| formula | space group | case | functional | remark | result | experiment |
|---|---|---|---|---|---|---|
| monoclinic BaBeSe2 | #15 | - | r²SCAN+rVV10 | - | mass density 5.01 g cm⁻³; energy above the convex hull of competing phases 63 meV atom⁻¹; atomisation energy per atom 4.49 eV/atom | - |
| trigonal Ag2SnCl6 | #162 | - | DFT (PBEsol) | - | formation energy per atom -0.7 eV/atom | - |
| monoclinic AcThB2C2 | #12 | (11-2) slab | DFT (r2SCAN) | - | work function Φ 2.4 eV | - |
| MgGa2Se4 | I-42m | - | HSE06+D3 | - | cell volume per atom 24 Å³ per atom | - |
| OsRh5P3 | I-4m2 | - | DFT (r2SCAN) | - | mass density 10.52 g cm⁻³; energy above the convex hull of competing phases 75 meV atom⁻¹; atomisation energy per atom 5.73 eV/atom; DOS at the Fermi level 0.44 per eV per atom | - |
| PaZrSb | I4/mmm | (001) surface | RPBE | - | C adsorption energy (RPBE) 2.10 eV | - |
| BaSrO2 | P4mm | - | DFT (r2SCAN) | - | net magnetization 0.0 Bohr magnetons per atom | - |
| Rb2CaHf8N12 | C2/m | - | DFT (r2SCAN) | - | mass density 8.88 g cm⁻³; atomisation energy per atom 6.58 eV/atom | - |
| LiPdH | P4/mmm | (110) surface | DFT (r2SCAN) | - | specific surface energy 0.9 J/m² | - |
| tetragonal Cu2ZnHfTe4 | #121 | - | r²SCAN+D4 | - | computed lowest direct bandgap 0.90 eV | - |
| CsIr2Sb2 | I4/mmm | - | DFT (r2SCAN) | - | mass density 9.01 g cm⁻³; energy above the convex hull of competing phases -19 meV atom⁻¹; atomisation energy per atom 4.40 eV/atom; DOS at the Fermi level 0.28 per eV per atom | - |
| alpha-BaZn2As2 | Pnma | - | hybrid DFT (HSE06) | - | computed VBM–CBM gap 0.7 eV | BaZn2As2 (tetragonal ThCr2Si2-type (beta), I4/mmm): band gap = 0.23 eV (ceramic, four-probe dc conductivity) |
| SiC: 4H-SiC with 1 C, 1 N and 1 O added, and 2 Si removed, structure 39e164 | - | - | DFT (r2SCAN) | - | E − E_start -0.27 eV | - |
| Heusler MgNi2Sn | - | - | DFT (r2SCAN) | - | mass density 7.58 g cm⁻³; energy above the convex hull of competing phases 14 meV atom⁻¹; atomisation energy per atom 3.80 eV/atom; DOS at the Fermi level 0.48 per eV per atom | - |
| chalcopyrite BeSiP2 | - | - | hybrid DFT (HSE06) | - | computed VBM–CBM gap 1.9 eV | - |
| monoclinic CsPdTe | #14 | (101) slab | r²SCAN+rVV10 | - | specific surface energy 0.4 J/m² | - |
| Gd2ThC2I | P-3m1 | - | DFT (r2SCAN) | - | average surface energy γ_avg of the Wulff particle 0.61 J/m²; Wulff shape flatness 2.26; elongation of the Wulff shape 1; nanoparticle formation energy (size 5 nm) -0.620 eV/atom | - |
| orthorhombic MoO3 | #40 | - | hybrid DFT (HSE06) | - | computed VBM–CBM gap 2.8 eV | MoO3 (orthorhombic alpha-MoO3, Pnma): band gap = 3.2 eV |
| SiO2 with the CFI topology at a temperature of 380 K and a pressure of 1 bar | - | SF6 alone | VASP (PBE-D3) | - | isosteric heat of adsorption (Qst) 37.5 kJ mol⁻¹; diffusion barrier 0.969 RT | - |
| tetragonal In2TeO6 | #136 | - | r²SCAN+rVV10 | - | computed VBM–CBM gap 1.4 eV | - |
| rhombohedral Ca2Pd3Ge | #166 | (0001) slab | r²SCAN+rVV10 | - | work function Φ 2.8 eV | - |
| orthorhombic LaTc4Si2 | #65 | - | DFT (PBE) | - | formation energy per atom -0.5 eV/atom | - |
| orthorhombic ScOF | #70 | (110) slab | DFT (r2SCAN) | - | specific surface energy 0.7 J/m² | - |
| Os3Au on Ru(0001) at a strain of −1%, a temperature of 300 °C and a pressure of 10000 Pa | - | - | Our DFT code (PBE) | counted from water less hydrogen | energy of O(ads) -0.21 eV | - |
| hexagonal Rb2Pt3Tl5 | #191 | - | DFT (r2SCAN) | - | mass density 7.52 g cm⁻³; atomisation energy per atom 3.10 eV/atom; DOS at the Fermi level 0.311 per eV per atom | - |
| ThZr3Te | I4/mmm | - | r²SCAN+rVV10 | - | cell volume per atom 25 Å³ per atom | - |
| CsKMg(CO3)2 | R-3m | - | HSE06+D3 | - | computed VBM–CBM gap 5.9 eV | - |
| tetragonal Ac2MgNi2 | #127 | - | DFT (r2SCAN) | - | net magnetization 0.0 Bohr magnetons per atom | - |
| tetragonal Mn2Ni3Sb2 | #115 | - | DFT (r2SCAN) | - | cell volume per atom 15 Å³ per atom | - |
| As point defect in the Al2Ga34N36 host | - | - | VASP (HSE06 on PBE+U geometries) | - | Et − Ev 0.6353 eV; log10 of the capture coefficient for holes -7.19 cm³/s; DLTS peak position 313 K; photoluminescence energy 2.46 eV | - |
| GaN grown in a hydrogen ambient (10^0 bar, 1380 °C, anion share 1) with Mg at a doping level of 10^17.8 cm⁻³ and given a post-growth anneal at 1100 °C | - | - | HSE (33% exact exchange) | hydrogen from H2 or its compound with the anion, whichever gives it the lower chemical potential | acceptor energy level 0.461 eV | - |
| hP12-WB2 | P63/mmc | - | DFT (r2SCAN) | - | mass density 12.45 g cm⁻³; atomisation energy per atom 7.12 eV/atom; DOS at the Fermi level 0.25 per eV per atom | WB2 (hexagonal): density = 12.75 g/cm³ |